Ca12Al14O33 (space group I-4) by HSEsol -> cell length a 11.924 Å, unit-cell parameter c 11.827 Å
CoP2 (space group P21/c), on the r2SCAN structure by HISS -> theoretical lowest direct bandgap 0.79 eV; vs measured: band gap 0.34 eV (powder, temperature dependence of resistivity)
pyrochlore La2Hf2O7 (space group Fd-3m) by BEEF-vdW (remark: without LO-TO splitting) -> highest optical phonon frequency at Γ 734 cm^-1; vs measured: highest zone-centre phonon 755 cm⁻¹ (pyrochlore, powder, highest Raman-active mode, F2g, Raman spectroscopy)
lithium trihydrogen selenite (Li(H2SeO3)(HSeO3)) (space group Pc), on the r2SCAN structure by QSGW with the vertex -> theoretical lowest direct bandgap 8.09 eV; vs measured: optical gap 4.9 eV (single crystal, 293 K, optical absorption edge)
ZrTe3O8 (space group Ia-3) by HSE06+D3 (remark: of the electrons alone, at long wavelengths) -> refractive index 2.05, double refraction 0.000
tetragonal barium titanium oxide (space group P4mm) by r²SCAN -> cohesion energy 6.46 eV atom⁻¹
Nb2AlC MAX phase (space group P63/mmc) by vdW-DF2 -> ΔHf -0.45 eV atom⁻¹
rock salt magnesium sulphide (space group Fm-3m) by PBE0 -> cell length a 5.197 Å; vs measured: a = 5.2 Å (298 K, X-ray powder diffraction)
hexagonal manganese monoarsenide by RPBE -> cell length a 3.749 Å, unit-cell parameter c 5.584 Å; vs measured: a = 3.724, c = 5.706 Å (α, NiAs type)
siderite (ferrous carbonate) by PBE+D3 (remark: D3 may have made this false) -> cell length a 4.694 Å, unit-cell parameter c 15.231 Å; vs measured: a = 4.72, c = 15.46 Å (siderite, about 95% FeCO3)
strontianite (strontium carbonate) (space group Pnma) by BEEF-vdW -> atomic volume 13.7 Å^3/atom; vs measured: volume 12.95 Å³/atom (diffraction)
Ba4B11O20F (space group Cmc21), on the r2SCAN structure by DD-r²SCANH with spin-orbit coupling -> theoretical lowest direct bandgap 8.80 eV
trippkeite (copper(II) metaarsenite) by r²SCAN, at 300 K with vibrations -> atomic volume 15.2 Å^3/atom; vs measured: volume 14.69 Å³/atom (diffraction)
iron(II) aluminate spinel by revPBE -> spin moment of iron 3.19 μB
cobalt(II) orthosilicate (Co2SiO4) (space group Pnma) by revPBE+D3 (remark: D3 may have made this false; in its own antiferromagnetic order) -> net magnetic moment μ 0.00 μ_B/atom
thorium oxide telluride (ThOTe) (space group P4/nmm) by revPBE (remark: it relaxed far from the starting structure) -> theoretical band gap 0.93 eV; vs measured: optical gap 1.45 eV (at an unstated temperature, by optical absorption, on a single crystal)